Q: What does DFT (r2SCAN) give for Ag2HgGeS4 [I-42m]?
A: The atomic volume is 23.1 Å^3/atom.

Q: What does BEEF-vdW give for KMnOSe [P4/nmm] (remark: not the ground state)?
A: The DOS within ~0.2 eV of EF is 0.626 states/eV per atom, the spin polarization P close to the Fermi level is 98.88 % and the largest local spin magnetic moment μ_spin is 4.022 μ_B.

Q: What does PET-MAD-S 1.6 (machine-learned potential) give for FrK2NbO4 [I-42m]?
A: The modulus of rigidity (Hill average) is 9.45 GPa, the Young's modulus E in the Hill approximation is 26.02 GPa, the elastic stiffness constant C11 is 70.82 GPa, the elastic stiffness constant C12 is 21.86 GPa, the elastic stiffness constant C13 is 25.39 GPa and the elastic stiffness constant C33 is 39.52 GPa.

Q: What does PET-MAD-S 1.6+D3(BJ) (machine-learned potential) give for fcc argon [Fm-3m]?
A: The atomic volume is 37.2 Å^3/atom.

Task: estimate the GW (G0W0 from r2SCAN) result for Zr2Sn2S7Se [P3m1].
Answer: calculated direct gap Eg,dir 2.176 eV

Task: estimate the DFT (r2SCAN) result for Mn5Ni6Al [Immm] (remark: without LO-TO splitting).
Answer: top zone-centre optical mode 318 cm^-1

Task: estimate the OFR2 result for Ca2PdCuP2 [P-6m2] (ε_biax = +2% in the (0001) plane).
Answer: DOS within ~0.2 eV of EF 0.309 states/eV per atom, E(ε) − E(0) 10.55 meV/atom and mean in-plane stress σ∥ (positive = tensile) 4.545 GPa

Task: estimate the r2SCAN-L result for FePdAl2 [P4/mmm].
Answer: DOS within ~0.2 eV of EF 0.239 states/eV per atom and average band velocity magnitude at EF 5.591 10⁵ m/s

Task: estimate the DFT (r2SCAN) result for La2Y3LuO9 [P3m1] (-3.6% uniaxial strain along [0001], other dimensions held).
Answer: E(ε) − E(0) 10.60 meV/atom and stress along the uniaxial loading direction (positive for tension) -6.186 GPa

Task: estimate the SevenNet-0 (machine-learned potential) result for Ti5Fe4Ni [P4/mmm].
Answer: bulk elastic modulus 190 GPa

Q: What does DFT (r2SCAN) give for Ta2AgCo3Ni2 [Cmmm]?
A: The E_f is 0.01 eV atom⁻¹.

Task: estimate the HISS result for Ru2SiGe [P21].
Answer: calculated direct gap Eg,dir 1.035 eV
Experimentally, RuSi0.5Ge0.5 (alloy, P213) has a band gap of 0.2 eV (electrical transport).

Task: estimate the DFT (r2SCAN) result for Ti2VPtN [P4/mmm] (-1.5% biaxial strain in the (110) plane).
Answer: unit-cell parameter a 4.119 angstrom, cell parameter along the c axis 3.785 angstrom, theoretical density 9.200 g/cm3, ⟨dNN⟩ 2.140 angstrom, shortest center-to-vertex distance in the N coordination polyhedron 1.893 angstrom and longest N–neighbour distance in the first coordination sphere 2.060 angstrom

Task: estimate the HSEsol result for Mn5Co6Ga [Cmmm] (remark: doubtful: the cell isn't fully relaxed).
Answer: DOS within ~0.4 eV of EF 0.344 states/eV per atom, spin polarization P close to the Fermi level -30.11 % and largest local spin magnetic moment μ_spin 3.773 μ_B

Q: What does HSE12s give for NiPtBi3 [P21/m] (uniaxial strain ∥ [001]: +0.75%)?
A: The calculated band gap is 0.00 eV.

Q: What does DFT (r2SCAN) give for Ru4Ni [I4/m]?
A: The DOS within ~0.2 eV of EF is 0.935 states/eV per atom.